DFT results

We ran PBE+D3(BJ) on ordered InSb0.75P0.25 in P-43m and found that its calculated gap between filled and empty levels is 0.000 eV. When SnO2 in P3_221 is calculated with r2SCAN, the volume is 16.7 Å³/atom. In experiments on SnO2 (P42/mnm), the volume is 11.91 Å³/atom (diffraction). We ran LDA on a neutral vacancy on the Zn sublattice (site 1 of 3) in 9R-ZnS (24-atom supercell) (remark: doubtful: the moment doesn't fit the electron count, so bands are partly filled on this k-mesh) and found that its net spin moment of the cell is 0.592 μB and its largest spin moment on one atom is 0.114 μB. We ran LDA on Be3MnCoZn3 in P-4m2 and found that its net moment is 0.20 μB/atom. We ran SevenNet-l3i5 (machine-learned potential) on Cd2HgZnS4 in Amm2 and found that its energy of formation is -0.54 eV/atom. When the (010) surface of B3N2P in Cm (6.7 Å film) is calculated with PBE, the surface energy is 1.63 J/m2. When CdAl2 in Immm is calculated with RPBE (remark: doubtful: it relaxed to a cell whose proportions differ from the given one's by over 8%), the transverse speed of sound in a polycrystal is 1.808 km/s and the elastic Debye temperature is 224.8 K. When a (11-20)-oriented surface of MnZn4Se5 in R3m (6.1 Å thick layer) is calculated with PBE, the net moment is 0.50 μB/atom.